Simulation summary

SevenNet-0 (machine-learned potential) gives Li$_{2}$PbMgP$_{2}$O$_{8}$ (space group P$\bar{3}$) an enthalpy of formation of -2.35 eV atom⁻¹. PBE+D3(BJ) predicts that WMo$_{3}$S$_{6}$Se$_{2}$ (space group P3m1) ((0001) in-plane biaxial strain of +3%) has an a of 3.275 Å, a c-axis lattice parameter of 24.20 Å, a D$_{calc}$ of 6.070 g/cc, an average nearest-neighbour interatomic distance of 2.445 Å, a shortest S–neighbor distance in the first coordination shell of 2.420 Å and a maximum first-shell S–neighbour separation r$_{max}$ of 2.430 Å. PBE predicts that Y$_{2}$CoZn$_{4}$Pb$_{4}$ (space group Pmm2) (under biaxial strain of +2% in the (010) plane, other dimensions fixed) has an average nearest-neighbour interatomic distance of 2.926 Å, a shortest Pb–neighbor distance in the first coordination shell of 2.737 Å and a maximum first-shell Pb–neighbour separation r$_{max}$ of 3.606 Å. PBEsol predicts that In$_{4}$GaP$_{4}$As (space group Cm) ((001) in-plane biaxial strain of +1%) has a maximum first-shell As–neighbour separation r$_{max}$ of 2.629 Å and a strain along the (001) plane normal of -1.003 %. r2SCAN predicts that MnFe$_{2}$ (space group P$\bar{3}$m1) (under biaxial strain of -3% in the (0001) plane, other dimensions fixed) has a magnetic moment of 1.84 μB/atom. Measurements on ZnS (P63mc) find a volume of 19.78 Å³/atom (16-layer polytype, diffraction). Stillinger-Weber (force field) predicts that zinc sulfide (space group P6$_{3}$mc) has an average volume per atom of 19.7 Å³/atom. r2SCAN predicts that Cs2PbF6 (space group Fm-3m) (at 0.5 GPa) (remark: doubtful) has a m$_{h}$* (harmonic average over directions) of 5.585 mₑ. LDA predicts that La$_{2}$ZrN$_{2}$S$_{2}$ (space group P$\bar{6}$m2) has an enthalpy of formation of -1.60 eV atom⁻¹. r2SCAN gives In$_{2}$Ga$_{2}$SeTe$_{3}$ (space group Pmm2) (under 4.5 GPa) a D(E) averaged from about 0.2 eV below to about 0.2 eV above E$_{F}$ of 0.366 states/eV per atom. revTPSS gives Fe$_{4}$Co$_{5}$Ni (space group P4/mmm) a magnetic moment of 2.05 μB/atom. PET-MAD-S 1.6 (machine-learned potential) predicts that TiHfSi (space group P6$_{3}$/mmc) has an enthalpy of formation of -0.55 eV atom⁻¹. r2SCAN predicts that Ca$_{2}$SnPBr$_{3}$ (space group P4/mmm) (+1.5% [100] uniaxial strain) has a D(E) averaged from about 0.2 eV below to about 0.2 eV above E$_{F}$ of 0.092 states/eV per atom, a strain energy E$_{s}$ of 1.642 meV/atom and a uniaxial normal stress (compression negative) of 1.199 GPa. Measurements on unstrained AlP (F-43m) find a smallest direct gap of 3.62 eV. GW (G0W0@PBE) gives zinc-blende aluminum phosphide ((110) in-plane biaxial strain of +2.4%) a computed minimum direct energy gap of 3.383 eV. HSEsol gives FeOCl-type titanium nitride bromide ((001) in-plane biaxial strain of +0.75%) a computed E$_{gap}$ of 1.44 eV. rigid-ion Morse (force field) gives CoNiO$_{2}$ (space group P2/m) ((100) in-plane biaxial strain of +1.6%) an average volume per atom of 9.6 Å³/atom. r2SCAN gives TaNbC$_{2}$ (space group P3m1) (remark: doubtful: it includes the strain energy of another functional's geometry) an enthalpy of formation of -0.58 eV atom⁻¹. Experimentally, MgGa2S4 (C2/c) has a volume of 20.81 Å³/atom (diffraction). PBEsol predicts that magnesium thiogallate (space group Cccm) has an average volume per atom of 19.8 Å³/atom. As measured, TaRu2Al (Fm-3m) has a = 6.13 Å (powder X-ray diffraction). PBEsol predicts that Heusler TaRu2Al (space group Fm-3m) has a D$_{calc}$ of 11.88 g/cc, an average nearest-neighbour interatomic distance of 2.651 Å, an a of 6.121 Å and an average nearest-neighbor distance at the 8-coordinate Ta site of 2.651 Å. PBEsol gives MnFePt$_{6}$ (space group P4/mmm) an average volume per atom of 14.4 Å³/atom. PET-OMat-S (machine-learned potential) gives In$_{3}$B$_{5}$N$_{8}$ (space group C2) a wavenumber of the lowest-lying optical phonon at the Brillouin zone centre (negative if imaginary) of -50.17 cm^-1. PBEsol predicts that InGa$_{5}$P$_{3}$As$_{3}$ (space group Cm) has a m$_{h}$* (harmonic average over directions) of 0.150 mₑ. PBEsol predicts that Mn$_{2}$IrCo (space group C2/m) ((001) in-plane biaxial strain of +2%) (remark: not the ground state; doubtful) has a magnetic moment of 0.39 μB/atom. PBEsol predicts that Be$_{3}$ZnO$_{4}$ (space group I$\bar{4}$2m) ((001) in-plane biaxial strain of +0.5%) has an ε(0) of 8.2. mBJ predicts that Sn$_{3}$SiO$_{8}$ (space group R$\bar{3}$) ((0001) in-plane biaxial strain of +1.6%) (remark: doubtful) has a m$_{h}$* (harmonic average over directions) of 2.250 mₑ. MACE-MPA-0+D3(BJ) (machine-learned potential) predicts that Ba$_{3}$Sn$_{2}$O$_{7}$ (space group I4/mmm) (remark: without LO-TO splitting) has a maximum zone-center phonon frequency (no LO-TO splitting) of 599 cm^-1. LDA gives Cu$_{2}$InAlTe$_{4}$ (space group I$\bar{4}$) (-2.4% [110] uniaxial strain) (remark: doubtful: it includes the strain energy of another functional's geometry) a strain energy E$_{s}$ of 1.371 meV/atom. WC gives magnesium tin nitride (space group P3m1) ((0001) in-plane biaxial strain of -3%) (remark: without LO-TO splitting) a maximum zone-center phonon frequency (no LO-TO splitting) of 673 cm^-1. PBE gives Ag$_{2}$HgSiTe$_{4}$ (space group I$\bar{4}$2m) an average volume per atom of 32.3 Å³/atom. PBE predicts that strontium hafnate (space group Imma) has a ΔE relative to I4/mcm of -3.36 meV/atom. PBEsol+SOC gives TiTaGe$_{2}$ (space group Pmm2) ((001) in-plane biaxial strain of +3.6%) a D(E) averaged from about 0.2 eV below to about 0.2 eV above E$_{F}$ of 0.515 states/eV per atom and an average Fermi velocity of 5.399 10⁵ m/s. PBEsol predicts that anhydrite (CaSO4) (space group Cmcm) (+1% biaxial strain in the (100) plane, other dimensions held) has an average nearest-neighbour interatomic distance of 1.633 Å, a shortest Ca–neighbor distance in the first coordination shell of 2.368 Å and a maximum first-shell Ca–neighbour separation r$_{max}$ of 2.567 Å. WC predicts that tetragonal potassium niobate (-2.25% strain along [110], no Poisson relaxation) has a strain energy E$_{s}$ of 7.037 meV/atom and a uniaxial normal stress (compression negative) of -7.954 GPa.